Computed values

Task: estimate the MACE-MPA-0 (machine-learned potential) result for orthorhombic Ta11Cr (Cmmm, No. 65) (at 8 GPa).
Answer: volume 17.0 Å³/atom

Q: What does GFN1-xTB (tight binding) give for Ge2Si2C (Imm2) (at 12 GPa)?
A: The density of states within about 0.2 eV of the Fermi level is 0.114 states/eV per atom.

Task: estimate the PET-OMat-S (machine-learned potential) result for CsCl-type uranium monoantimonide.
Answer: formation energy -0.20 eV/atom
In the lab, USb (Fm-3m) shows a formation enthalpy of -138.5 kJ/mol (298.15 K, direct reaction calorimetry).

Q: What does HSE06 give for Mn3Ni7 (C2/m) (remark: not the ground state)?
A: The computed band gap is 0.00 eV.

Q: What does QSGW give for rhombohedral Y2ScInO6 (R-3, No. 148)?
A: The computed smallest direct gap is 7.235 eV and the median energy of the optical transitions is 11.33 eV.

Task: estimate the rev-vdW-DF2 result for trigonal Pb7SiC4 (P3m1, No. 156) (at 8 GPa).
Answer: density of states within about 0.4 eV of the Fermi level 0.320 states/eV per atom

Task: estimate the MACE-MPA-0+D3(BJ) (machine-learned potential) result for C6H10N2O4 (Ibam) (at 6 GPa).
Answer: volume 7.2 Å³/atom
Measurements on C6H10N2O4 (Ibam) at ambient pressure find a volume of 8.17 Å³/atom (293 K, diffraction).

Task: estimate the PET-OMat-S (machine-learned potential) result for tetragonal Ta5Mn4Ir (P4/mmm, No. 123) (-1.2% uniaxial strain along [110]).
Answer: energy relative to the unstrained cell 1.434 meV/atom and uniaxial stress, positive in tension -2.537 GPa